DFT-r2SCAN predicts that Mo2O3 (R-3c) has an energy of formation of -1.87 eV per atom. r2SCAN+rVV10 predicts that PdK2As2 (Cmcm) has a net moment of 0.00 μB per atom. derived from the RPA on formation and cohesion (on r2SCAN's orbitals) gives delafossite YCuO2 (R-3m) a formation energy per O atom by the RPA of -5.31 eV. DFT-r2SCAN gives the monoclinic ScOF(1 1 1) surface (P2_1/c) a surface energy of 0.95 J/m². DFT-r2SCAN gives the Co7Hf2(1 3 0) surface (Fmmm) a work function of 4.15 eV. AFQMC on cohesion (with the RPA's size correction) gives Zr3SiO8 (I-42m) a cohesive energy by AFQMC of 7.337 eV per atom and a share of the cohesive energy that comes from correlation of 31 %. derived from G0W0 from HSE06 gives Nb3AlO9 (P-6c2) a widening of HSE06's gap by G0W0 of 1.68 eV. DFT-r2SCAN predicts that ZrMnPt6 (P4/mmm) has a density of 17.47 g/cm³, an energy above competing phases of -5 meV/atom, a cohesive energy of 6.20 eV/atom and a states at Fermi level of 0.68 per eV per atom. DFT-r2SCAN gives pyrite-type NiAs2 (Pa-3) a net moment of 0.00 μB per atom. DFT-r2SCAN predicts that inverse perovskite InTi3C has a resistivity at 300 K of a square wire 8 nm wide in r2SCAN of 65.4 μΩ cm. DFT-r2SCAN gives Ga4Mo (Im-3m) an energy of formation of -0.17 eV per atom. DFT-r2SCAN predicts that CuSc2Si3 (Fmmm) has a volume of 16.4 Å³ per atom. DFT-r2SCAN gives ZnAgLaAs2 (P2/m) a density of 6.76 g/cm³, an energy above competing phases of 1 meV/atom and a cohesive energy of 3.63 eV/atom. DFT-r2SCAN gives Li7TaO6 (P1) a shear modulus of 65 GPa and a Young's modulus of 160 GPa. DFT-r2SCAN gives GaZn2Nb (P4/mmm) a shear modulus of 89 GPa and a Young's modulus of 220 GPa. DFT-r2SCAN gives the Ti2CaSrO6(1 0 1) surface (Cmcm) an ionization potential of 6.59 eV. r2SCAN+rVV10 predicts that stannite GaZn2CuS4 has a net moment of 0.00 μB per atom. DFT-r2SCAN gives Sn2GaCo3 (P6/mmm) a largest atomic moment of 1.18 μB, a magnetisation of 0.00 T, a size of the spin polarisation at Fermi level of 0.00 % and a lead of parallel spins over the best other order of -28 meV per magnetic atom. DFT-r2SCAN gives Co3Fe (P-6m2) a volume of 11.0 Å³ per atom. DFT-r2SCAN gives G-phase Fe16Ta6Si7 a shear modulus of 98 GPa and a Young's modulus of 252 GPa. AFQMC on cohesion (against r2SCAN) predicts that Rb2LiSbCl6 (Fm-3m) has a correction by AFQMC to the cohesive energy of 0.08 eV per atom. In experiments on CoP3 (Im-3), the volume is 14.33 Å³/atom (diffraction) and the formation enthalpy is -48.9 kcal/mol (298 K). RPBE gives CoP3 skutterudite (compare: elements) a volume in RPBE of 14.66 Å³ per atom and a formation energy in RPBE of -0.458 eV per atom. DFT-HSE06 gives Ni4SrO8 (R-3m) a largest atomic moment of 1.70 μB, a magnetisation of 0.00 T and a lead of parallel spins over the best other order of -3 meV per magnetic atom. r2SCAN+rVV10 predicts that GeAs2S6 (R3) has a density of 3.37 g/cm³, an energy above competing phases of 196 meV/atom and a cohesive energy of 3.22 eV/atom. r2SCAN+U+rVV10 gives Mn3Sb5O9I3 (P-1) a calculated least direct gap of 2.61 eV. DFT-r2SCAN gives Hf2Mn3Ge (P63/mmc) a largest atomic moment of 3.15 μB, a magnetisation of 0.00 T, a size of the spin polarisation at Fermi level of 0.00 % and a lead of parallel spins over the best other order of -75 meV per magnetic atom. DFT-r2SCAN gives the La3Sb2S(10-12) surface (P-3m1) a work function of 3.10 eV. AFQMC on cohesion (against r2SCAN+rVV10) predicts that Sn4TeS3 (Pm) has a correction by AFQMC to the cohesive energy of -0.04 eV per atom. r2SCAN+rVV10 gives Ga2SiS (P-3m1) a volume of 21.2 Å³ per atom. DFT-r2SCAN gives the Ir3Si(0 0 1) surface (I4/mcm) a surface energy of 2.79 J/m². r2SCAN+U predicts that MoCr2Ba3O9 (P6_3/mmc) has a shear modulus of 85 GPa and a Young's modulus of 213 GPa. derived from diffusion Monte Carlo on cohesion (with LDA's fixed nodes) and from the RPA on formation and cohesion (on r2SCAN's orbitals) gives Ca2BaP2 (P-3m1) a shortfall of the RPA's cohesive energy of 0.23 eV per atom.